orthorhombic tridymite (SiO2) [C222_1] was studied in MACE-MPA-0 (machine-learned potential), where its volume equals 15.8 Å³ per atom. In experiments on SiO2 (C2221), the volume is 15.08 Å³/atom (diffraction). Within PET-OMat-S (machine-learned potential), SrTe3 [P4/mbm] (remark: doubtful: the cell's symmetry or starting geometry may have kept it from a lower structure) is found to have a volume of 33.2 Å³ per atom. TiPtSi [F-43m] was studied in DFT-PBEsol, where its volume equals 16.6 Å³ per atom. Sr3Mg2As4 [C2/m] was studied in r2SCAN+SOC, where its volume equals 26.6 Å³ per atom. Within BEEF-vdW, rhombohedral LaFeO3 [R-3c] (remark: doubtful) is found to have a volume of 12.0 Å³ per atom. Experiment gives LaFeO3 (Pnma) a volume of 12.10 Å³/atom (50 K, diffraction). Within r2SCAN+D3(BJ)-ATM, In3Al4As7 [R3m] is found to have a volume of 24.9 Å³ per atom. Within r2SCAN+D3(BJ), AsFCl2 [Cm] (remark: doubtful: it relaxed to a cell whose proportions differ from the given one's by over 8%) is found to have a volume of 25.6 Å³ per atom. TiNb4 [R-3m] was studied in DFT (LDA), where its volume equals 17.1 Å³ per atom.